Crystal & Space group & System & Functional & Remark & Result & experiment \\
\hline
Janus SnSSe & P3m1 & +3% biaxial strain in the (0001) plane & LDA & without LO-TO splitting & highest-frequency Γ mode without LO–TO splitting 282 cm^-1 & - \\
MoP & P-6m2 & at 2 GPa & GGA-PBEsol & - & compression modulus 247 GPa & MoP (WC-type hexagonal, P-6m2): bulk modulus 213 GPa (powder, 300 K, high-pressure synchrotron XRD) \\
Ruddlesden-Popper O₄Sr₂Ti & I4/mmm & -1.5% strain applied along the [001] axis & PBE0 & - & theoretical Eg^dir 4.401 eV & - \\
AlRu & Pm-3m & lattice parameters set to RuSi values & r²SCAN & - & λe-ph 0.352; average distance an electron travels between collisions at 300 K 10.69 nm & - \\
GeSiC2 & R3m & +1.6% biaxial strain in the (0001) plane & GGA-PBEsol & - & mh* (harmonic average over directions) 0.376 m0; shear modulus (VRH average) 143.4 GPa; VRH Young's modulus 331.8 GPa; C11 383.9 GPa; C12 53.15 GPa & - \\
wurtzite ZnO & P63mc & +3.6% biaxial strain in the (0001) plane, other dimensions held & LDA & - & theoretical band gap 0.7 eV & unstrained ZnO (P63mc): band gap 3.24 eV (powder, diffuse reflectance) \\
cubic K3Bi & Fm-3m & - & LDA & doubtful & mh* (harmonic average over directions) 0.222 m0 & - \\
zinc-blende BeS & F-43m & - & PET-OMAD-S (machine-learned potential) & - & V/N 14 Å3/atom & - \\